First-principles data

r²SCAN predicts that Pd3Co in P63/mmc, No. 194 has a plasma frequency of 4.73 eV, a rms Fermi velocity of 3.41 ×10⁵ m/s, a resistivity times mean free path of 9.93 ×10⁻¹⁶ Ω m², a lowest plasma frequency of 3.95 eV, a highest plasma frequency of 5.08 eV and a resistivity times mean free path along best axis of 9.08 ×10⁻¹⁶ Ω m². r²SCAN predicts that Al2Zn2Au5 in C2/m, No. 12 has a colour CIELAB (L*) of 88, a colour CIELAB (a*) of 1, a colour CIELAB (b*) of 0.00 and a colour CIELAB (C*) of 1. r2SCAN+rVV10 predicts that Cu2Bi5K3S10 in Pnnm, No. 58 has a distance to the next valence band of 0.00 eV. r²SCAN predicts that YScPd14 in P4/mmm has a states at the Fermi level of 0.82 per eV per atom. r²SCAN gives NbFe6Al5 in Immm an elastic constant (C11) of 242 GPa, an elastic constant (C12) of 65.7 GPa, an elastic constant (C13) of -0.5 GPa, an elastic constant (C22) of 214 GPa, an elastic constant (C23) of 85.7 GPa and an elastic constant (C33) of 239 GPa. r²SCAN gives CaAl2O4 (monocalcium aluminate) in P21, No. 4 a mean Bader basin volume (Ca) of 12.7 Å³, a mean Bader basin volume (Al) of 3.5 Å³ and a mean Bader basin volume (O) of 17.4 Å³. r²SCAN predicts that CoSr2H5 in I4mm, No. 107 has a hole mass (in the ab plane) of 1.9 m_e and a hole mass (along c) of 2.0 m_e. r²SCAN gives Ga3Au4AgY2 in P-4m2, No. 115 a resistivity times mean free path along worst axis of 18.5 ×10⁻¹⁶ Ω m². HSE06 predicts that C2H8Cl3CuN (dimethylammonium copper trichloride) in P-1, No. 2 has a calculated least direct gap of 2.86 eV. r2SCAN+rVV10 shifted to the HSE06 gap gives hexagonal cesium trichlorocuprate(II) in P6122, No. 178 a refractive index at long wavelengths of 1.82, an electronic permittivity of 3.30, a refractive index at 589 nm of 1.89, a birefringence at long wavelengths of 0.033, a birefringence at 589 nm of 0.039 and a Abbe number of 10. Experimentally, it has a refractive index of 1.75 (powder, at 589 nm, in the basal plane, grain immersion). r2SCAN+rVV10 gives KTl2PO4 in Pmn21 a hole density of states mass of 0.83 m_e, an effective density of valence states at 300 K of 1.9e+19 per cm³ and a distance to the next valence band of 1.07 eV. HSE06 gives VCs2Cl5F in I4mm, No. 107 a calculated least direct gap of 2.78 eV.